Calculations on Al<sub>2</sub>S<sub>3</sub> [R-3] with sX-LDA yield a calculated direct gap E<sub>g</sub>,dir of 2.865 eV. Experimentally, Al2S3 (α, P61) has a band gap of 4.1 eV (300 K).
With DFT-HSE06, we obtain for zircon-type VLuO<sub>4</sub> (+2% uniaxial strain along [110]) a calculated direct gap E<sub>g</sub>,dir of 4.483 eV. As measured, unstrained VLuO4 (I41/amd) has a band gap of 3.87 eV (luminescence excitation spectra).
Calculations on ordered In<sub>1.5</sub>Al<sub>0.5</sub>S<sub>3</sub> [R3] with HSE12s+SOC yield a calculated direct gap E<sub>g</sub>,dir of 2.297 eV and a harmonic mean of the directional hole effective masses of 0.654 mₑ.
With LDA (VWN), we obtain for wurtzite GaN [P6<sub>3</sub>mc] (+2.4% uniaxial strain along [1-100]) a calculated direct gap E<sub>g</sub>,dir of 1.763 eV. Measurements on unstrained GaN (P63mc) find a band gap of 3.4 eV (bulk).
Calculations on CsRbOsO2F4 [Cm] with MS2 yield a calculated direct gap E<sub>g</sub>,dir of 1.657 eV.
With r²SCAN+SOC, we obtain for Al2O3 [P63/mmc] (on the lattice of Ga2O3) a calculated direct gap E<sub>g</sub>,dir of 4.100 eV. Experimentally, unstrained Al2O3 (R-3c) has a band gap of 8.8 eV.
With DFT-HSE06, we obtain for GaCu<sub>2</sub>BS<sub>4</sub> [I-4] (+3% uniaxial strain along [100]) a calculated direct gap E<sub>g</sub>,dir of 3.003 eV, an elastic strain energy of 3.988 meV/atom and a uniaxial stress σ (positive in tension) of 2.617 GPa.
With evGW0@r²SCAN, we obtain for hexagonal ZnTe [P6<sub>3</sub>mc] a calculated direct gap E<sub>g</sub>,dir of 2.616 eV. In the lab, ZnTe (P63mc) shows a band gap of 2.3 eV (nanostructure, micro-photoluminescence of single nanowires at room temperature).
With sX-LDA, we obtain for AlCsS<sub>2</sub> [C2/c] (+2.4% uniaxial strain along [010], other dimensions held) a calculated direct gap E<sub>g</sub>,dir of 3.758 eV.
With DFT-r2SCAN, we obtain for HgBa<sub>2</sub>O<sub>3</sub> [R-3m] a calculated direct gap E<sub>g</sub>,dir of 2.639 eV.
With DFT-PBEsol, we obtain for Zn<sub>3</sub>CdSeTe<sub>3</sub> [R3m] (at 2 GPa) a calculated direct gap E<sub>g</sub>,dir of 0.959 eV.
With evGW0@r²SCAN, we obtain for InCuSr<sub>2</sub>O<sub>3</sub>S [P4/nmm] a calculated direct gap E<sub>g</sub>,dir of 1.917 eV. Measurements on it find a band gap of 2.29 eV (powder, diffuse reflectance).
Calculations on Ga<sub>3</sub>B<sub>4</sub>P<sub>7</sub> [I-4m2] (at 6 GPa) with DD-r²SCANH yield a calculated direct gap E<sub>g</sub>,dir of 1.014 eV.
Calculations on ZrSc<sub>2</sub>CaO<sub>6</sub> [R-3] with HISS yield a calculated direct gap E<sub>g</sub>,dir of 6.994 eV and a harmonic mean of the directional hole effective masses of 2.616 mₑ.
Calculations on orthorhombic LaYO3 [Pnma] with DFT (LDA) yield a calculated direct gap E<sub>g</sub>,dir of 4.688 eV.
With DFT-PBEsol, we obtain for SnCd<sub>2</sub>S<sub>3</sub> [P-3m1] (on the lattice of Pb2SnS3) a calculated direct gap E<sub>g</sub>,dir of 0.701 eV.